First-principles data

PBEsol gives WReO6 in P4/mmm an electronic density of states near the Fermi level (within about 0.2 eV) of 0.170 states/eV per atom. PBEsol predicts that tetragonal MgYLuO4 in I4mm has a cell parameter a of 3.733 Å, a cell parameter along the c axis of 11.54 Å, a crystallographic density Dx of 7.272 g/cm^3 and a mean NN distance of 1.998 Å. PET-OMat-S (machine-learned potential) predicts that Ti2PtNiSi4 in Pm (-1% biaxial strain in the (001) plane) has an E_strain of 1.885 meV/atom and an average in-plane stress (tensile positive) of -2.010 GPa. PBEsol gives tetragonal YTaO4 (yttrium tantalate) in P-4m2 (remark: without LO-TO splitting) a highest Γ-point phonon frequency of 664 cm⁻¹. In the lab, YTaO4 (C2/c) shows a highest zone-centre phonon of 825 cm⁻¹ (powder, Raman at room temperature). PBE predicts that orthorhombic ZrPbSi2O8 in Pmmm has a cell parameter a of 3.012 Å, a cell length b of 6.586 Å, a cell parameter along the c axis of 6.733 Å, a crystallographic density Dx of 6.000 g/cm^3, a mean NN distance of 1.913 Å and a minimum distance from Pb to its nearest neighbors of 2.060 Å. PBEsol predicts that rhombohedral InAlAsBi in R3m (on the lattice of InAlAsSb) has a lowest q = 0 optical phonon frequency ν_opt (minus sign if imaginary) of 31.33 cm⁻¹. SevenNet-0 (machine-learned potential) predicts that tetragonal Ge2ZrTiO6 in I4mm (remark: without LO-TO splitting) has a highest Γ-point phonon frequency of 894 cm⁻¹. MACE-MPA-0 (machine-learned potential) gives orthorhombic HfGe2NbO8 in C222 an incompressibility of 135 GPa. rSCAN predicts that Ga2Sb3P3As2 in Imm2 (remark: doubtful: so small a gap may close between the k-points) has a computed electronic band gap of 0.09 eV. optB86b-vdW predicts that bismuth-I has a cell volume per atom of 35.4 Å3/atom. When it is measured, the volume is 35.07 Å³/atom (78 K, diffraction). PBE0@PBE predicts that Janus SnSSe has a computed minimum direct band gap of 2.662 eV. AM05 predicts that LiTl in Fd-3m has a cell volume per atom of 22.1 Å3/atom. Measurements on LiTl (Pm-3m) find a volume of 20.07 Å³/atom (diffraction). r2SCAN gives rhombohedral Na2Nb2O3S3 in R3 (remark: doubtful) an electron effective mass m* of 0.97 m₀. r2SCAN gives monoclinic Ga4AlPAs4 in Cm (remark: doubtful: it includes the strain energy of another functional's geometry) a formation enthalpy of -0.50 eV atom⁻¹. PBEsol gives rhombohedral MgZn3O4 in R3m (-3% uniaxial strain along [1-100]) an E_strain of 3.767 meV/atom and an applied uniaxial stress (σ > 0 for tension) of -3.089 GPa. PBEsol gives monoclinic Ti3CoSi4 in Pm a crystallographic density Dx of 4.777 g/cm^3, a mean NN distance of 2.432 Å, a cell parameter a of 4.888 Å, a cell length b of 3.664 Å, a cell parameter along the c axis of 6.120 Å and a β (conventional cell) of 92.79 °. MACE-MPA-0+D3(BJ) (machine-learned potential) predicts that monoclinic TiSiO4 (titanium orthosilicate) in P2 (-1.5% biaxial strain in the (001) plane) has a cell volume per atom of 14.7 Å3/atom. PET-OMAD-S (machine-learned potential) gives rhombohedral Au2In3Sb in R3m (-0.75% biaxial strain in the (0001) plane) a cell volume per atom of 23.9 Å3/atom. r2SCAN predicts that monoclinic Ti3NbO8 in P2/m has a formation enthalpy of -3.19 eV atom⁻¹. r2SCAN predicts that trigonal CoAgCu2Al6 in P3m1 (+1.6% uniaxial strain along [0001]) has an electronic density of states near the Fermi level (within about 0.2 eV) of 0.194 states/eV per atom. PBEsol predicts that PtCu2 in I4/mmm has a cell volume per atom of 12.5 Å3/atom. PBE gives a 2D sheet of VTe2 (vanadium ditelluride) a lowest q = 0 optical phonon frequency ν_opt (minus sign if imaginary) of 84.86 cm⁻¹. rSCAN gives bcc tungsten an electronic density of states near the Fermi level (within about 0.2 eV) of 0.442 states/eV per atom and a mean Fermi velocity ⟨vF⟩ of 8.232 10⁵ m/s. MACE-MPA-0 (machine-learned potential) predicts that orthorhombic RbKSe3 in Cmc21 has an incompressibility of 14 GPa.